Simulation summary

In experiments on unstrained PbO2 (P42/mnm), the highest zone-centre phonon is 653 cm⁻¹ (Raman). scrutinyite (PbO2) (under +3.6% shear between [001] and [100]) was studied in DFT (r2SCAN) (remark: without LO-TO splitting), where its highest phonon wavenumber at q = 0 (without LO–TO splitting) equals 625 cm⁻¹.
orthorhombic HfPb2GeO8 (Cmm2) was studied in DFT (PBEsol) (remark: without LO-TO splitting), where its highest phonon wavenumber at q = 0 (without LO–TO splitting) equals 738 cm⁻¹.
Within DFT (PBEsol), monoclinic La3YIn2Se3S3 (Cm) (remark: without LO-TO splitting) is found to have a highest phonon wavenumber at q = 0 (without LO–TO splitting) of 239 cm⁻¹.
tetragonal VAsO5 (P4/nmm) (at the lattice parameters of VPO5) was studied in PBEsol+U+D3(BJ)-ATM (remark: without LO-TO splitting), where its highest phonon wavenumber at q = 0 (without LO–TO splitting) equals 1017 cm⁻¹.
Within r²SCAN+D3(BJ)-ATM+SOC, trigonal Y3GeS2 (P-3m1) is found to have a mean atomic volume of 22.6 Å^3/atom.
tetragonal CsNaHgS2 (I-4m2) was studied in DFT (r2SCAN), where its lowest optical phonon frequency at Γ (imaginary shown as negative) equals 41.17 cm⁻¹.
cubic K3TeH (Pm-3m) was studied in HSE12, where its calculated energy band gap equals 4.15 eV.
V3W5 (Im-3m) (+1.5% biaxial strain in the (110) plane) was studied in PET-OMat-S (machine-learned potential), where its strain-induced change in total energy equals 6.780 meV per atom and its average of the two in-plane principal stresses (tension taken as positive) equals 4.698 GPa.
Within DFT (PBEsol), Cd6Zn2Se5Te3 (P3m1) is found to have a calculated energy band gap of 0.00 eV.
CuHg2AlTe4 (I-42m) was studied in r²SCANh+SOC, where its calculated energy band gap equals 0.79 eV.
tetragonal Ti5Ru3 (P4/mmm) was studied in DFT (r2SCAN), where its ΔEf equals -0.65 eV per atom.
rhombohedral LaPd2Sn (R-3m) was studied in DFT (r2SCAN), where its mean atomic volume equals 22.5 Å^3/atom.
Within DFT (PBEsol), Co3NiSi8 (Pm-3m) is found to have a calculated energy band gap of 0.00 eV.
As measured, MgWO4 (P2/c) has a formation enthalpy of -1517 kJ/mol (298 K, Kubaschewski's thermochemical tables). Within DFT (PBEsol), MgWO4 (Cmcm) is found to have a ΔEf of -2.43 eV per atom.
Within DSH, C2F4 (P21/c) (at 1 GPa) is found to have a calculated energy band gap of 9.90 eV.
Within DFT (PBEsol), tetragonal Pb3SnSeTe3 (P4/mmm) ((001)-plane biaxial strain: +3%) is found to have a mean atomic volume of 33.5 Å^3/atom.
Within DFT (PBEsol), tetragonal Pt2CoAl3 (P4/mmm) (+0.75% strain applied along the [110] axis) is found to have a mean atomic volume of 13.3 Å^3/atom.
orthorhombic ZrNi5 (Cmmm) (-0.8% strain applied along the [010] axis) was studied in DFT (r2SCAN), where its distance from Zr to its farthest first-shell neighbor equals 2.626 Å and its mean strain normal to the load axis equals 0.322 %.
tetragonal Zr3Sc3Ru2Pt4 (I4/mmm) was studied in WC, where its near-Fermi-level density of states (DOS, window half-width ≈ 0.4 eV) equals 0.637 states/eV per atom.
As measured, unstrained TiO2 (rutile, P42/mnm) has a band gap of 3.1 eV. rutile TiO2 (under +3.6% shear between [110] and [001]) was studied in LC-ωPBE, where its calculated energy band gap equals 8.76 eV.
Measurements on MgTe (F-43m) find a band gap of 3.6 eV. Within PBEsol+D3(BJ), trigonal MgTe (P3m1) is found to have a calculated minimum direct band gap of 2.363 eV.
Within DFT (PBEsol), Rb3I2ClF6 (C2/m) is found to have an average bond length from Cl to its 2 closest atoms of 1.877 Å and an average bond length from I to its 2 closest atoms of 2.106 Å.
Within optB88-vdW, monoclinic Ba3SrC8 (C2) (remark: doubtful: it includes the strain energy of another functional's geometry) is found to have a BaC2–SrC2 mixing energy (C2/c endmembers as reference) of 3.282 meV per atom.
rhombohedral Ga2NAs (R3m) (P = 3 GPa) was studied in mBEEF, where its near-Fermi-level density of states (DOS, window half-width ≈ 0.2 eV) equals 0.109 states/eV per atom.